Crystal & Space group & Case & Theory & Result \\
\hline
ReVNiO$_{7}$ & R3, rhombohedral & - & r2SCAN+U & volume 17 Å³ per atom \\
MnBa$_{3}$N$_{3}$ & P6$_{3}$/m, hexagonal & - & r2SCAN & volume 23 Å³ per atom \\
Fe$_{3}$GeN & P$\bar{4}$m2, tetragonal & - & r2SCAN & energy of formation 0.0 eV per atom \\
PdRu$_{5}$Th$_{2}$C$_{2}$ & P4/mmm, tetragonal & without spin polarization & r2SCAN+rVV10 & volume 15 Å³ per atom \\
Al$_{9}$Pd$_{8}$Sr$_{2}$ & R$\bar{3}$m, rhombohedral & - & PBE & volume 17 Å³ per atom \\
bromide of Millon's base (Hg$_{2}$NBr) & - & - & HSE06 & calculated least direct gap 2.47 eV \\
RbNaEuNbO5 & P4/nmm & - & the Hubbard-I limit (on PBEsol, with multiplets scaled to measurement) & charge-transfer energy from the filled bands to the 4f shell 3.0 eV; valence of the lanthanide in the Hubbard-I limit 3 \\
BaNi3O6 & C2/m & - & r2SCAN & volume 13 Å³ per atom \\
PbY$_{3}$ & Pm$\bar{3}$m, cubic & - & r2SCAN & shear modulus 32 GPa; Young's modulus 79 GPa \\
Ca2NBr & R-3m & - & r2SCAN+rVV10 & bulk modulus 64 GPa \\
In$_{4}$P$_{2}$S$_{3}$ & Imm2, orthorhombic & - & r2SCAN & energy of formation -0.6 eV per atom \\
Fe$_{5}$ZrP$_{2}$ & R$\bar{3}$m, rhombohedral & - & r2SCAN & volume 13 Å³ per atom \\
CdHoCsTe$_{3}$ & Cmcm, orthorhombic & - & PBE & energy of formation -1.1 eV per atom \\
Co$_{2}$AsO$_{5}$H & Cc, monoclinic & - & r2SCAN+U & largest atomic moment 2.62 μB; magnetisation 0.00 T; lead of parallel spins over the best other order -12 meV per magnetic atom \\
Re$_{2}$OsS$_{4}$Cl$_{2}$ & C2/m, monoclinic & - & PBE & net moment 0.0 μB per atom \\
KMnO2 & Pmma & - & r2SCAN+U+rVV10 & volume 13 Å³ per atom \\